We ran SevenNet-l3i5 (machine-learned potential) on hexagonal Sc6ZnBi2 (P-62m) and found that its shear modulus (Hill average) is 21.78 GPa, its Young's modulus (Hill average) is 58.22 GPa, its elastic constant C11 is 90.47 GPa, its elastic constant C12 is 44.61 GPa, its elastic constant C13 is 50.21 GPa and its elastic constant C33 is 66.94 GPa.
When hexagonal Mg4Ir2GeSi (P-6m2) is calculated with PET-OMat-S (machine-learned potential), the shear modulus (Hill average) is 62.61 GPa, the Young's modulus (Hill average) is 156.2 GPa, the elastic constant C11 is 223.4 GPa, the elastic constant C12 is 103.4 GPa, the elastic constant C13 is 48.39 GPa and the elastic constant C33 is 132.2 GPa.
When rhombohedral In2Ga3PSb4 (R3m) is calculated with PET-OMat-S (machine-learned potential), the shear modulus (Hill average) is 22.52 GPa, the Young's modulus (Hill average) is 57.41 GPa, the elastic constant C11 is 73.47 GPa, the elastic constant C12 is 27.54 GPa, the elastic constant C13 is 22.98 GPa and the elastic constant C33 is 88.91 GPa.
We ran DFT-PBEsol on Al3GaSb3As (R3m) and found that its shear modulus (Hill average) is 31.47 GPa, its Young's modulus (Hill average) is 79.74 GPa, its highest zone-centre vibration of the computed cell is 338.2 cm⁻¹, its energy of mixing from Al3GaSb4 and Al3GaAs4 in the P-43m structure is 22.54 meV/atom, its Poisson's ratio (Hill average) is 0.267 and its Vickers hardness (empirical estimate) is 4.752 GPa.
We ran SevenNet-0 (machine-learned potential) on monoclinic Sc4GeAs2Se (P2/m) and found that its shear modulus (Hill average) is 25.65 GPa, its Young's modulus (Hill average) is 69.49 GPa and its Poisson's ratio (Hill average) is 0.354.
When tetragonal Cs2InBr5 (I4mm) is calculated with DFT-r2SCAN, the shear modulus (Hill average) is 4.23 GPa, the Young's modulus (Hill average) is 11.13 GPa, the elastic constant C11 is 14.33 GPa, the elastic constant C12 is 6.63 GPa, the elastic constant C13 is 8.68 GPa and the elastic constant C33 is 14.52 GPa.
We ran DFT-HSE06 on orthorhombic Ga2Al2P3As (Cmm2) and found that its shear modulus (Hill average) is 52.15 GPa, its Young's modulus (Hill average) is 129.7 GPa, its Poisson's ratio (Hill average) is 0.243, its Vickers hardness (empirical estimate) is 7.875 GPa, its longitudinal speed of sound in a polycrystal is 6.559 km/s and its transverse speed of sound in a polycrystal is 3.820 km/s.
We ran MACE-MPA-0 (machine-learned potential) on CoAuSn4 (P4/mmm) and found that its shear modulus (Hill average) is 22.19 GPa, its Young's modulus (Hill average) is 60.78 GPa, its elastic constant C11 is 107.8 GPa, its elastic constant C12 is 63.01 GPa, its elastic constant C13 is 56.97 GPa and its elastic constant C33 is 131.7 GPa.
When MnCo3B2 (Fmm2) is calculated with MACE-MPA-0 (machine-learned potential), the shear modulus (Hill average) is 121.5 GPa, the Young's modulus (Hill average) is 300.8 GPa, the Poisson's ratio (Hill average) is 0.238, the longitudinal speed of sound in a polycrystal is 6.613 km/s, the transverse speed of sound in a polycrystal is 3.878 km/s and the elastic Debye temperature is 622.9 K.
When monoclinic YSc4AlN6 (C2/m) is calculated with PET-OMat-S+D3(BJ) (machine-learned potential), the shear modulus (Hill average) is 145.8 GPa, the Young's modulus (Hill average) is 349.4 GPa, the Poisson's ratio (Hill average) is 0.198, the longitudinal speed of sound in a polycrystal is 9.164 km/s, the transverse speed of sound in a polycrystal is 5.622 km/s and the elastic Debye temperature is 821.1 K.
When cubic SrTiO3 (Pm-3m) is calculated with DFT-HSE06, the shear modulus (Hill average) is 124.6 GPa, the Young's modulus (Hill average) is 307.6 GPa, the elastic constant C11 is 356.0 GPa, the elastic constant C12 is 111.2 GPa, the elastic constant C44 is 126.1 GPa and the Poisson's ratio (Hill average) is 0.234. Experiment gives SrTiO3 (Pm-3m) a shear modulus of 117 GPa (perovskite, isotropic aggregate value), a Young's modulus of 285 GPa, a C11 of 318 GPa (cubic, single crystal, 298 K), a C12 of 100.64 GPa (cubic, single crystal, 298 K), a C44 of 123.6 GPa (cubic, single crystal) and a Poisson's ratio of 0.236.
We ran PET-OMat-S (machine-learned potential) on orthorhombic Ta6Mo2W3Co (Immm) and found that its shear modulus (Hill average) is 81.26 GPa, its Young's modulus (Hill average) is 217.7 GPa, its highest zone-centre vibration of the computed cell is 225.4 cm⁻¹, its energy of mixing from Ta6Mo5Co and Ta6W5Co in the Immm structure is 6.152 meV/atom, its Poisson's ratio (Hill average) is 0.339 and its longitudinal speed of sound in a polycrystal is 4.607 km/s.
We ran PET-MAD-S 1.6+D3(BJ) (machine-learned potential) on orthorhombic InAlGaN3 (Pmn2_1) and found that its shear modulus (Hill average) is 94.00 GPa, its Young's modulus (Hill average) is 240.1 GPa, its highest zone-centre vibration of the computed cell is 765.9 cm⁻¹, its energy of mixing from InGa2N3 and InAl2N3 in the Pmn21 structure is -6.776 meV/atom, its Poisson's ratio (Hill average) is 0.277 and its Vickers hardness (empirical estimate) is 14.19 GPa.
When orthorhombic CsYLuBr7 (Amm2) is calculated with DFT-r2SCAN, the shear modulus (Hill average) is 15.05 GPa, the Young's modulus (Hill average) is 38.64 GPa, the energy of mixing from CsY2Br7 and CsLu2Br7 in the Cmmm structure is 0.953 meV/atom, the Poisson's ratio (Hill average) is 0.284, the longitudinal speed of sound in a polycrystal is 3.345 km/s and the transverse speed of sound in a polycrystal is 1.838 km/s.
When tetragonal Li2RaSiS4 (I-42m) is calculated with PET-MAD-S 1.6 (machine-learned potential), the shear modulus (Hill average) is 15.72 GPa, the Young's modulus (Hill average) is 42.18 GPa, the elastic constant C11 is 66.68 GPa, the elastic constant C12 is 35.80 GPa, the elastic constant C13 is 33.21 GPa and the elastic constant C33 is 63.06 GPa.
When In5Ga3S8 (Cm) is calculated with PET-OMat-S+D3(BJ) (machine-learned potential), the shear modulus (Hill average) is 18.23 GPa, the Young's modulus (Hill average) is 45.68 GPa, the highest zone-centre vibration of the computed cell is 329.6 cm⁻¹, the energy of mixing from GaS and InS in the P63/mmc structure is 16.84 meV/atom and the Poisson's ratio (Hill average) is 0.253.
When Hf6RuS (P-1) is calculated with PET-OMat-S (machine-learned potential), the shear modulus (Hill average) is 49.16 GPa, the Young's modulus (Hill average) is 130.2 GPa, the highest zone-centre vibration of the computed cell is 446.1 cm⁻¹, the Poisson's ratio (Hill average) is 0.324, the longitudinal speed of sound in a polycrystal is 3.932 km/s and the transverse speed of sound in a polycrystal is 2.006 km/s.
When monoclinic KNaTl2O2 (Cm) is calculated with SevenNet-l3i5 (machine-learned potential), the shear modulus (Hill average) is 8.94 GPa, the Young's modulus (Hill average) is 23.25 GPa, the Poisson's ratio (Hill average) is 0.301, the longitudinal speed of sound in a polycrystal is 2.294 km/s, the transverse speed of sound in a polycrystal is 1.225 km/s and the elastic Debye temperature is 142.5 K.
When orthorhombic calcium disulfide (CaS2) (Immm) is calculated with DFT-PBEsol, the shear modulus (Hill average) is 12.94 GPa, the Young's modulus (Hill average) is 35.68 GPa, the Poisson's ratio (Hill average) is 0.379, the longitudinal speed of sound in a polycrystal is 5.088 km/s, the transverse speed of sound in a polycrystal is 2.248 km/s and the elastic Debye temperature is 267.5 K.
We ran EAM (force field) on trigonal TaMo5 (P-3m1) and found that its shear modulus (Hill average) is 114.1 GPa, its Young's modulus (Hill average) is 298.3 GPa, its elastic constant C11 is 408.1 GPa, its elastic constant C12 is 181.4 GPa, its elastic constant C13 is 184.7 GPa and its elastic constant C33 is 406.1 GPa.
When CuC4N3 (Ima2) is calculated with SevenNet-0+D3(BJ) (machine-learned potential) (remark: doubtful: it relaxed to a cell whose proportions differ from the given one's by over 8%), the shear modulus (Hill average) is 7.00 GPa, the Young's modulus (Hill average) is 19.24 GPa, the highest zone-centre vibration of the computed cell is 2287 cm⁻¹ and the Poisson's ratio (Hill average) is 0.375.
We ran MACE-MPA-0 (machine-learned potential) on monoclinic HfTi7Ta4Fe4 (C2/m) and found that its shear modulus (Hill average) is 48.35 GPa, its Young's modulus (Hill average) is 131.7 GPa, its highest zone-centre vibration of the computed cell is 245.6 cm⁻¹, its energy of mixing from Ti2TaFe and Hf2TaFe in the I4/mmm structure is 12.18 meV/atom, its Poisson's ratio (Hill average) is 0.362 and its longitudinal speed of sound in a polycrystal is 4.834 km/s.
We ran DFT-PBEsol on orthorhombic ordered Mg0.5Zn0.5O (Pmmn) and found that its shear modulus (Hill average) is 89.92 GPa, its Young's modulus (Hill average) is 230.0 GPa, its Poisson's ratio (Hill average) is 0.279, its longitudinal speed of sound in a polycrystal is 7.444 km/s, its transverse speed of sound in a polycrystal is 4.122 km/s and its elastic Debye temperature is 644.5 K.
We ran DFT-PBEsol on MgCd4ZnTe6 (P3m1) and found that its shear modulus (Hill average) is 14.04 GPa, its Young's modulus (Hill average) is 37.82 GPa, its elastic constant C11 is 60.17 GPa and its elastic constant C12 is 33.08 GPa.
When monoclinic FeCo3Pt4Ni6 (Pm) is calculated with MACE-MPA-0 (machine-learned potential), the shear modulus (Hill average) is 90.49 GPa, the Young's modulus (Hill average) is 237.3 GPa, the highest zone-centre vibration of the computed cell is 266.3 cm⁻¹, the energy of mixing from Co2Pt2Ni3 and Fe2Pt2Ni3 in the R-3m structure is -6.631 meV/atom, the Poisson's ratio (Hill average) is 0.311 and the longitudinal speed of sound in a polycrystal is 5.107 km/s.
We ran MACE-MPA-0 (machine-learned potential) on orthorhombic TiIrRhAl (Imm2) and found that its shear modulus (Hill average) is 94.54 GPa, its Young's modulus (Hill average) is 249.9 GPa, its elastic constant C11 is 332.8 GPa, its elastic constant C12 is 170.1 GPa, its elastic constant C13 is 195.7 GPa and its elastic constant C33 is 313.2 GPa.
When trigonal HgZnSeTe (P3m1) is calculated with DFT-PBEsol, the shear modulus (Hill average) is 17.22 GPa, the Young's modulus (Hill average) is 46.26 GPa, the elastic constant C11 is 70.20 GPa, the elastic constant C12 is 39.05 GPa, the elastic constant C13 is 33.31 GPa and the elastic constant C33 is 92.84 GPa.
When tetragonal iron disilicide (FeSi2) (P4_2/mnm) is calculated with PET-OMat-S (machine-learned potential), the shear modulus (Hill average) is 57.87 GPa, the Young's modulus (Hill average) is 151.7 GPa, the elastic constant C11 is 188.4 GPa, the elastic constant C12 is 168.2 GPa, the elastic constant C13 is 63.17 GPa and the elastic constant C33 is 238.5 GPa. Experimentally, FeSi2 (Cmce) has a Young's modulus of 205 GPa.
When CdHg2S3 (Cc) is calculated with Stillinger-Weber (force field), the shear modulus (Hill average) is 29.35 GPa, the Young's modulus (Hill average) is 76.67 GPa, the Poisson's ratio (Hill average) is 0.306, the longitudinal speed of sound in a polycrystal is 3.947 km/s, the transverse speed of sound in a polycrystal is 2.086 km/s and the elastic Debye temperature is 237.4 K.
We ran MACE-MPA-0 (machine-learned potential) on rhombohedral Mg4Ag3Sn (R-3m) and found that its shear modulus (Hill average) is 12.96 GPa, its Young's modulus (Hill average) is 35.79 GPa, its elastic constant C11 is 86.04 GPa, its elastic constant C12 is 38.52 GPa, its elastic constant C13 is 29.36 GPa and its elastic constant C33 is 84.49 GPa.
We ran DFT-r2SCAN on tetragonal Sc5MnCu4 (P4/mmm) (remark: doubtful) and found that its shear modulus (Hill average) is 40.12 GPa, its Young's modulus (Hill average) is 104.0 GPa, its elastic constant C11 is 127.7 GPa, its elastic constant C12 is 59.03 GPa, its elastic constant C13 is 66.20 GPa and its elastic constant C33 is 124.4 GPa.
We ran rVV10 on monoclinic Sb2TeSeBr2 (Pm) and found that its shear modulus (Hill average) is 13.75 GPa, its Young's modulus (Hill average) is 35.19 GPa, its energy of mixing from SbTeBr and SbSeBr in the P3m1 structure is 4.054 meV/atom and its Poisson's ratio (Hill average) is 0.280.